rhombohedral Ti$_{8}$C$_{5}$ (titanium carbide) [R$\bar{3}$m], +1.5% biaxial strain in the (0001) plane; PBEsol; density of states within about 0.4 eV of the Fermi level 0.495 states/eV per atom; energy relative to the unstrained cell 7.059 meV/atom; mean in-plane stress, positive in tension 6.088 GPa
trigonal PtPb$_{2}$ intermetallic [P31m]; LDA; density of states within about 0.4 eV of the Fermi level 0.515 states/eV per atom
CoAgNi [P3m1], -2.25% uniaxial strain along [0001], other dimensions held; r²SCAN (remark: doubtful); density of states within about 0.4 eV of the Fermi level 0.917 states/eV per atom; largest spin moment on one atom 1.951 μB
YScV2Si4S4 [I4mm]; RPBE; density of states within about 0.4 eV of the Fermi level 0.451 states/eV per atom
hexagonal NbSSe [P$\bar{6}$m2]; GFN1-xTB (tight binding); density of states within about 0.4 eV of the Fermi level 1.052 states/eV per atom
NbRe3S4Se4 [P3m1]; r²SCAN; density of states within about 0.4 eV of the Fermi level 0.714 states/eV per atom
TaWN2 [Pmm2], +0.75% biaxial strain in the (001) plane; PBE; density of states within about 0.4 eV of the Fermi level 0.404 states/eV per atom; energy relative to the unstrained cell 2.943 meV/atom; mean in-plane stress, positive in tension 5.825 GPa
tetragonal RuVNi$_{2}$Si$_{8}$ (ruthenium vanadium nickel silicide) [P4/mmm]; BLYP; density of states within about 0.4 eV of the Fermi level 0.440 states/eV per atom; spin polarisation near the Fermi level 19.91 %; largest spin moment on one atom 1.219 μB
MnFe2 [C2/m], +1.2% uniaxial strain along [001]; PBEsol; density of states within about 0.4 eV of the Fermi level 1.133 states/eV per atom; largest spin moment on one atom 1.464 μB; energy relative to the unstrained cell 1.539 meV/atom; uniaxial stress, positive in tension 3.981 GPa
orthorhombic Pb$_{2}$Si$_{2}$CGe$_{3}$ [Cmm2]; r2SCAN+rVV10; density of states within about 0.4 eV of the Fermi level 0.068 states/eV per atom
orthorhombic Ti$_{2}$Hf$_{3}$Nb$_{2}$C$_{7}$ (titanium hafnium niobium carbide) [Imm2], at 5 GPa; PBEsol; density of states within about 0.4 eV of the Fermi level 0.242 states/eV per atom
tetragonal LuBa$_{2}$Cu$_{3}$O$_{6}$ (lutetium barium copper oxide) [P4/mmm]; PBEsol (remark: doubtful: the average over energy may be far from the value at the Fermi level itself, and can even change the other way); density of states within about 0.4 eV of the Fermi level 0.381 states/eV per atom
cubic tellurium (Te) [Pm$\bar{3}$m], started as R-3m; PBE+D3(BJ); density of states within about 0.4 eV of the Fermi level 0.567 states/eV per atom; energy relative to the Pm-3m structure 0.00 meV/atom
bilayer iridate Sr$_{3}$Ir$_{2}$O$_{7}$ [Ccce], +1% uniaxial strain along [100]; r²SCAN (remark: doubtful); density of states within about 0.4 eV of the Fermi level 0.514 states/eV per atom
Li2Fe3TeO8 [P63mc], at 3 GPa; PBE; density of states within about 0.4 eV of the Fermi level 0.578 states/eV per atom; spin polarisation near the Fermi level -30.01 %; largest spin moment on one atom 3.464 μB
Co3NiSi8 [R-3m]; WC; density of states within about 0.4 eV of the Fermi level 0.278 states/eV per atom
orthorhombic RuCoPtSi$_{6}$ (ruthenium cobalt platinum silicide) [Cmcm]; PBE; density of states within about 0.4 eV of the Fermi level 0.372 states/eV per atom; energy relative to the I4mm order -3.284 meV/atom
VW2N3 [R32], +2.4% biaxial strain in the (0001) plane; LDA; density of states within about 0.4 eV of the Fermi level 0.514 states/eV per atom; energy relative to the unstrained cell 25.28 meV/atom; mean in-plane stress, positive in tension 17.28 GPa
orthorhombic Fe$_{4}$SnGe$_{7}$ (iron tin germanide) [Amm2], -2% biaxial strain in the (100) plane; LDA; density of states within about 0.4 eV of the Fermi level 0.596 states/eV per atom; spin polarisation near the Fermi level -34.48 %; largest spin moment on one atom 1.315 μB
orthorhombic nickel(II) tungstate (NiWO$_{4}$) [Cmmm], spins ferromagnetic; r²SCAN; density of states within about 0.4 eV of the Fermi level 0.197 states/eV per atom; spin polarisation near the Fermi level -21.29 %; largest spin moment on one atom 1.508 μB [measured: NiWO4 (P2/c): ordered moment = 2.25 μB (single crystal, for Ni, single-crystal neutron diffraction)]
monoclinic CoNi$_{7}$Si$_{3}$Ge [Pm], -1.2% uniaxial strain along [001]; RPBE; density of states within about 0.4 eV of the Fermi level 0.444 states/eV per atom
orthorhombic TaWMo$_{2}$S$_{8}$ (tantalum tungsten molybdenum sulfide) [Imm2], +3.6% biaxial strain in the (010) plane, other dimensions held; r2SCAN+D3(BJ); density of states within about 0.4 eV of the Fermi level 0.192 states/eV per atom; energy relative to the unstrained cell 40.37 meV/atom; mean in-plane stress, positive in tension 9.184 GPa
orthorhombic Co$_{3}$Pd intermetallic [Imm2], spins ferromagnetic; PBEsol; density of states within about 0.4 eV of the Fermi level 1.003 states/eV per atom; spin polarisation near the Fermi level -70.33 %; largest spin moment on one atom 1.882 μB
spinel LiTi$_{2}$O$_{4}$ [Fd$\bar{3}$m], +1.5% biaxial strain in the (001) plane; PBE; density of states within about 0.4 eV of the Fermi level 0.340 states/eV per atom
hexagonal Ti$_{6}$AlSiC$_{4}$ [P$\bar{6}$m2], +3% biaxial strain in the (0001) plane, other dimensions held; PBE (remark: doubtful: the average over energy may be far from the value at the Fermi level itself, and can even change the other way); density of states within about 0.4 eV of the Fermi level 0.330 states/eV per atom
spinel GeFe$_{2}$O$_{4}$, -0.75% biaxial strain in the (111) plane; PBEsol; density of states within about 0.4 eV of the Fermi level 0.447 states/eV per atom; spin polarisation near the Fermi level -98.73 %; largest spin moment on one atom 3.408 μB; energy relative to the unstrained cell 0.771 meV/atom [measured: GeFe2O4 (Fd-3m): ordered moment = 3 μB (for Fe, give or take 0.1, in a non-coplanar order with six propagation vectors, by neutron diffraction, on a single crystal)]
BiGeSbTe4 [No. 12]; LDA (remark: doubtful: the average over energy may be far from the value at the Fermi level itself, and can even change the other way); density of states within about 0.4 eV of the Fermi level 0.436 states/eV per atom
monoclinic HfZrTi$_{2}$Ir$_{4}$Si$_{4}$ [Pm], +4.5% shear strain between [100] and [010]; r2SCAN+SOC; density of states within about 0.4 eV of the Fermi level 0.563 states/eV per atom
monoclinic Zr$_{6}$C$_{5}$ (zirconium carbide) [C2/m]; PBEsol; density of states within about 0.4 eV of the Fermi level 0.283 states/eV per atom
orthorhombic Ti$_{2}$NbVS$_{8}$ (titanium niobium vanadium sulfide) [Pmmm], +4.5% shear strain between [010] and [100]; LDA; density of states within about 0.4 eV of the Fermi level 0.521 states/eV per atom; largest spin moment on one atom 0.000 μB
tetragonal TiNb$_{3}$Co$_{8}$ intermetallic [P$\bar{4}$m2]; r²SCAN; density of states within about 0.4 eV of the Fermi level 1.367 states/eV per atom
monoclinic Sc$_{4}$Se$_{3}$Te$_{3}$ [Pm]; PBE; density of states within about 0.4 eV of the Fermi level 0.118 states/eV per atom